Calculated properties

formula; space group; case; theory; remark; result; lab value
trigonal ordered Ta₀.₅Nb₀.₅C; P3m1; -; MACE-MPA-0 (machine-learned potential); -; "Hill-averaged shear modulus GH 152.6 GPa; VRH-averaged elastic modulus E 398.5 GPa; C11 606.1 GPa; C12 261.8 GPa; C13 228.8 GPa; C33 457.1 GPa"; -
rhombohedral NaYAsBr; R3m; ε_biax = -1% in the (0001) plane; GW (G₀W₀@PBEsol); -; calculated minimum direct band gap 2.954 eV; -
HfTiO4; R-3m; -; PBEsol; -; orientationally averaged effective hole mass (harmonic average) 0.641 m₀; -
C-type Sc₂O₃; -; [001]–[110] shear strain: +1.12%; PBE; doubtful; orientationally averaged effective hole mass (harmonic average) 1.679 m₀; -
rhombohedral K₂NiSe₂O₆; R3̄m; -; r2SCAN; -; max. atomic spin moment ms 1.690 μ_B; -
tetragonal NaNi₂SbO₄; P4/nmm; -; PBE+U; -; max. atomic spin moment ms 1.780 μ_B; -
C15 ZrZn₂; Fd3̄m; -; MACE-MPA-0 (machine-learned potential); -; "longitudinal sound velocity vl (polycrystalline) 4.728 km s⁻¹; aggregate shear-wave velocity VS 2.629 km s⁻¹; Debye temperature derived from elastic moduli 341.1 K"; Debye temperature = 327 K (cubic Laves phase, MgCu2 type, polycrystal, calorimetric, at 0 K, zero field)
CaF2; Fm-3m; -; r2SCAN+rVV10; -; lowest optical phonon frequency at Γ (imaginary shown as negative) 272.4 cm^-1; -
tetragonal ZrHfCN; P4/mmm; -; SevenNet-l3i5 (machine-learned potential); -; lowest optical phonon frequency at Γ (imaginary shown as negative) 154.9 cm^-1; -
tetragonal ordered Sc₀.₇₅Al₀.₂₅N; P4/mmm; -; SevenNet-0 (machine-learned potential); -; atomic volume 10.8 Å³/atom; -
monoclinic B₄N₃P; Cm; -; PBEsol; -; "orientationally averaged effective hole mass (harmonic average) 0.340 m₀; Hill-averaged shear modulus GH 255.7 GPa; VRH-averaged elastic modulus E 590.0 GPa; ν_VRH 0.154; Vickers hardness (empirical model) 38.60 GPa"; -
trigonal ordered Cd₀.₅Zn₀.₅S; P3m1; ε_biax = -1% in the (0001) plane; PBEsol; -; calculated E_gap 1.29 eV; -
monoclinic ordered WS₁.₅Se₀.₅; Cm; ε_biax = -2% in the (100) plane; LDA; -; calculated E_gap 0.87 eV; -
rhombohedral ZnHfO₃; R3c; -; SevenNet-l3i5 (machine-learned potential); -; "Hill-averaged shear modulus GH 72.47 GPa; VRH-averaged elastic modulus E 186.6 GPa; C11 267.5 GPa; C12 111.5 GPa; C13 92.76 GPa; C33 205.1 GPa"; -
cubic ScN; -; under uniaxial strain of -3.6% in the [110] direction, other dimensions fixed; PBE; -; electronic DOS in a window of about ±0.2 eV centered on the Fermi energy 0.030 states/eV per atom; -
orthorhombic AlNbO₄; Cmmm; -; PBE; -; electron effective mass m* 0.85 m₀; -
orthorhombic BaCu₃O₄; Cmmm; [100]–[001] shear strain: +3.6%; LDA; -; "electronic DOS in a window of about ±0.2 eV centered on the Fermi energy 0.372 states/eV per atom; energy difference ΔE with respect to the unstrained lattice 1.292 meV per atom; shearing stress 0.791 GPa"; -
GaS; -; two-dimensional structure, uniaxial Δa/a0 = +1.6%, with a the shortest lattice vector; HSE06@PBE; -; EA 3.37 eV; -
calcite-type AlBO₃; R3̄c; -; PBE; -; calculated E_gap 5.83 eV; -
trigonal ordered GaP₀.₅As₀.₅; P3m1; ε_biax = -1.5% in the (0001) plane; PBEsol; -; lowest optical phonon frequency at Γ (imaginary shown as negative) 63.98 cm^-1; -
GeSi4C5; Cm; +1.5% uniaxial strain along [010]; RPBE+D3; doubtful: it includes the strain energy of another functional's geometry; energy difference ΔE with respect to the unstrained lattice 1.085 meV per atom; -
rhombohedral ordered KCl₀.₅Br₀.₅; R3̄m; -; HSE06@PBE; -; calculated E_gap 5.78 eV; -
beta-quartz SiO₂; -; -; LDA; -; calculated minimum direct band gap 6.026 eV; SiO2 (P42/mnm): optical gap = 8.75 eV (single crystal, 290 K, optical absorption threshold)
trigonal Mg₄As₂S; P3m1; P3m1 configuration, 25% heteroatomic pairs; PBE; -; atomic volume 27.3 Å³/atom; -